| Crystal | Space group | Case | Theory | Remark | Calculated band gap [eV] | observed |
|---|---|---|---|---|---|---|
| CrNi5 | Cmmm | on the lattice of WNi5 | HSE06 | doubtful: the cell isn't fully relaxed | 0.00 | - |
| BeZn₂STe₂ | P6₃mc | (112̄0) biaxial strain, ε = +1.5% | HSE06 | - | 1.31 | - |
| Li2CdSnS3Se | Cm | - | WC | - | 1.54 | - |
| MnZn2CoSe4 | P-42m | - | TM | doubtful: the gap is so narrow that the bands may be crossed or inverted | 0.13 | - |
| NaSbTe₂ | R3m | - | HSE06 | - | 0.88 | NaSbTe2 (alloy, Fm-3m): band gap 0.47 eV |
| Ba2HfZrO6 | Fm-3m | -3% biaxial strain in the (001) plane | HSE06 | - | 4.89 | - |
| NbVO₅ | Pmn2₁ | (001) biaxial strain, ε = +2.4% | HSE06 | - | 3.35 | - |
| Pb₃SnO | Pm3̄m | - | LAK | - | 0.00 | - |
| KLi2Sb | Pmmn | on the lattice of KLi2As | HSEsol | - | 1.48 | - |
| V2IrC | R-3m | - | HISS | - | 0.00 | - |
| InB4N2As3 | R3m | - | HISS | - | 0.00 | - |
| MnBi2 | Pnnm | - | HSE06 | not the ground state; doubtful: it relaxed to a cell whose proportions differ from the given one's by over 8% | 0.00 | - |